DFT results

formula & symmetry & system & method & computed smallest direct gap [eV] & lab value \\
\hline
ScInN2 & - & (11-20) film, about 7 Å thick & RPBE & 1.552 & - \\
Mg3ZnO4 & P3m1 & (11-20) surface, 6.4 Å film & PBE0@PBE & 4.929 & - \\
Si-III & - & (001) surface, H-terminated 10.0 Å slab & HSE06 hybrid DFT & 0.945 & bulk Si (Ia-3): band gap 0.03 eV (far-infrared transmission) \\
Mg₂SSe & R3̄m, no. 166 & (112̄0) surface, slab thickness = 7.5 Å & DFT (PBE) & 1.557 & - \\